DFT results

When Y8SnGe3Te4 (R-3m) is calculated with r2SCAN+rVV10, the atomic volume is 28.0 A^3/atom.

We ran r²SCAN on Cs4O8P2Pd (P-1, no. 2) and found that its atomic volume is 21.2 A^3/atom.

When GeMgP (P-3m1, no. 164) is calculated with r²SCAN, the atomic volume is 22.5 A^3/atom.

When TlCu2SnF8 (P-1) is calculated with r²SCAN, the atomic volume is 15.2 A^3/atom.

We ran r2SCAN+U on F12Li3Na3V2 (R-3c, no. 167) and found that its atomic volume is 11.7 A^3/atom. When F12Li3Na3V2 (Ia-3d) is measured, the volume is 11.94 Å³/atom (diffraction).

We ran r²SCAN on ZrTiCu (P4/nmm) and found that its atomic volume is 17.1 A^3/atom.

We ran r2SCAN+rVV10 on Y2B6O10(OH)4·H2O (C2/c, no. 15) and found that its atomic volume is 8.8 A^3/atom.

When AcFO2Pb (P2_1/m, no. 11) is calculated with r²SCAN, the atomic volume is 21.5 A^3/atom.

When Gd2GeWO8 (I-4) is calculated with r²SCAN, the atomic volume is 12.3 A^3/atom.

We ran r2SCAN+rVV10 on La2NiSb (Pnma, no. 62) and found that its atomic volume is 27.6 A^3/atom.

We ran r2SCAN+rVV10 on CeLaRb2Se4 (P2/m, no. 10) and found that its atomic volume is 33.3 A^3/atom.

We ran r2SCAN+rVV10 on Cs3NpSe4 (Cmmm, no. 65) and found that its atomic volume is 38.5 A^3/atom.

We ran r2SCAN+rVV10 on Ba3Ga2Se6 (C2/c, no. 15) and found that its atomic volume is 30.0 A^3/atom.

We ran r²SCAN on TiCuGaGe (P4/nmm) and found that its atomic volume is 14.8 A^3/atom.

We ran r²SCAN on AgBiF4 (I4_1md, no. 109) and found that its atomic volume is 18.3 A^3/atom.

We ran r²SCAN on AgCaMg2 (P4/nmm, no. 129) and found that its atomic volume is 25.1 A^3/atom.